[r2SCAN+rVV10] F5ISi [Cm, #8]: calculated minimum vertical gap between the valence and conduction bands = 2.38 eV
[r2SCAN] Au2CaMg [P21/m, #11]: formation enthalpy = -0.70 eV/atom
[PBE] CoAsS [Pca21]: formation enthalpy = -0.46 eV/atom
[r2SCAN+rVV10] CN4Th2 [C2/m, #12]: volume per atom = 19.3 Å³ per atom
[r2SCAN+rVV10] TlInCl2 [P21/m]: calculated minimum vertical gap between the valence and conduction bands = 1.93 eV
[r2SCAN] GdIr4Sn [F-43m]: maximum atomic magnetic moment μ_max = 7.05 μ_B, J_s = 0.69 T, absolute spin polarisation at the Fermi level = 55 %, FM stabilisation energy against the most favourable competing order = 15 meV per magnetic atom
[r2SCAN] Ba3CdO12Zr4 [R3, #146]: net magnetic moment μ = 0.00 Bohr magnetons per atom
[r2SCAN+rVV10] AsAuNaTl [Ama2, #40], treated as non-magnetic: volumetric mass density = 8.65 g/cm³, cohesive energy = 2.86 eV/atom, density of states at the Fermi level = 0.14 per eV per atom
[r2SCAN+rVV10] Cl3CrK [Pnma, #62]: formation enthalpy = -1.82 eV/atom [observed: Cl3CrK (phase not stated): formation enthalpy = -1.767 eV/atom]
[r2SCAN+rVV10] sodium triborate [C2221, #20], treated as non-magnetic: formation enthalpy = -2.56 eV/atom [observed: NaB3O5 (monoclinic, P21/c): formation enthalpy = -2299.1 kJ/mol, or -2.6476 eV/atom (298 K)]
[r2SCAN+U] BiCrO3 [Pnma]: maximum atomic magnetic moment μ_max = 2.41 μ_B, J_s = 0.00 T, FM stabilisation energy against the most favourable competing order = -29.8 meV per magnetic atom [observed: BiCrO3 (C2/c): saturation moment per atom = 0.01 μB (in a saturating field, approximate weak net moment of antiferromagnet, below 120 K); BiCrO3 (monoclinic distorted perovskite, C2/c): ordered moment = 2.55 μB (powder, for Cr, neutron diffraction)]
[HSE06] AsKLi6Se2 [P4/nmm, #129]: calculated minimum vertical gap between the valence and conduction bands = 2.51 eV
[r2SCAN+rVV10] CuGaTeI [P3m1]: formation enthalpy = -0.29 eV/atom
[r2SCAN+U] InO3Ti [R-3, #148], treated as non-magnetic: volume per atom = 18.7 Å³ per atom
[r2SCAN] Zr3Ir3PbBi2 [Imm2]: shear modulus μ = 48 GPa, elastic modulus (E) = 129 GPa
[PBEsol+DMFT at 600 K with a fixed double counting] H2N2V [P-3m1, #164], double counting: fixed, kelvin: 600: proportion of states on the magnetic ions at the poorer edge of the DMFT band gap, defined as 0 if the gap is absent or set by a broad band = 0.0 %